DFT results

compound & space group & case & method & remark & result & experimental value \\
\hline
Cd₂ZnSe₃ & Cc, no. 9 & - & vdW-DF2 & - & average volume per atom 30 Å³ per atom & - \\
ordered PbHf₀.₅Zr₀.₅O₃ & P1, no. 1 & under 3 GPa pressure & DFT-HSE06 & without LO-TO splitting & highest optical phonon frequency at Γ 807 1/cm & - \\
1T-PdSe₂ & - & - & r2SCAN+rVV10 & - & volumetric mass density 7.355 g/cm3; mean nearest-neighbour (NN) spacing 2.523 angstrom; cell parameter a 3.750 angstrom; cell length c 4.901 angstrom; average Se-site bond length (3 nearest neighbors) 2.523 angstrom & PdSe2 (distorted pyrite-type orthorhombic, Pbca): density 6.77 g/cm³ \\
Mg₃S₂Se & Immm, no. 71 & - & PBEsol+D3(BJ) & - & average volume per atom 18 Å³ per atom & - \\
Mn₄Al₃Si & P4/mmm, no. 123 & - & DFT-PBEsol & - & transverse sound velocity vt of the polycrystalline aggregate 3.597 km/s; Debye temperature (elastic) 524.2 K & - \\
YGaSe₃ & P3m1, no. 156 & - & DFT (LDA) & - & E_f -1.2 eV/atom & - \\
WZ AlAs & - & -2.4% axial strain in the [0001] direction & DFT-PBEsol & - & average volume per atom 23 Å³ per atom & unstrained AlAs (F-43m): volume 22.67 Å³/atom (diffraction) \\
ordered Cd₂Se₀.₅S₀.₅Po & I-4, no. 82 & - & DFT-r2SCAN & - & average volume per atom 32 Å³ per atom & - \\
PbCd₃SeS₃ & Cm, no. 8 & - & LAK & doubtful: it includes the strain energy of another functional's geometry & energy of mixing ΔE_mix (reference states: PbCd₃Se₄ and PbCd₃S₄, both in space group I-42m) 0.419 meV/atom & - \\
PtAl₃ & P-3m1, no. 164 & cell parameters taken from CuAl₃ & M06-SX & - & density of states N(E) averaged over approximately EF ± 0.2 eV 0.270 states/eV per atom; mean Fermi speed 10.57 10⁵ m/s & - \\
NaBrF₂ & P6₃/mmc, no. 194 & - & RPA@r2SCAN & - & E_f -1.8 eV/atom & - \\
W5MoSi2 & P-4m2 & - & PET-MAD-S 1.6 (machine-learned potential) & - & shear modulus (VRH average) 151.9 GPa; E_Hill 378.0 GPa; elastic stiffness constant C11 503.3 GPa; elastic stiffness constant C12 117.1 GPa; elastic stiffness constant C13 119.7 GPa; elastic stiffness constant C33 494.4 GPa & - \\